Compound & Symmetry & Case & experimental value & Method & Computed band gap [eV] \\
\hline
AsSe$_2$ & C2/m, monoclinic & at 8 GPa & - & TPSS & 0.0 \\
ordered Ta$_{0.5}$Nb$_{0.5}$W$_2$ & C2/m, monoclinic & - & - & PBEsol+DMFT & 0.0 \\
chalcopyrite AgGaSe$_2$ & - & at 1 GPa & AgGaSe2 (I-42d) at ambient pressure: band gap = 1.76 eV (single crystal, 295 K, optical absorption edge) & revPBE0 & 2.2 \\
Mg$_3$Y$_3$AgCuZn & P$\bar{6}$, hexagonal & - & - & hybrid DFT (HSE06) & 0.0 \\
Na5HF4 & C2/m & +1% biaxial strain in the (010) plane, other dimensions held & - & hybrid DFT (HSE06) & 5.5 \\
Hf4AlCN4 & I4mm & - & - & DFT (PBEsol) & 0.0 \\
Li2TiI6 & P-31m & - & - & rev-vdW-DF2 & 0.7 \\
ZrTaNi$_2$Ge$_4$ & P4mm, tetragonal & +1.2% shear strain between [001] and [100] & - & DFT-LDA & 0.0 \\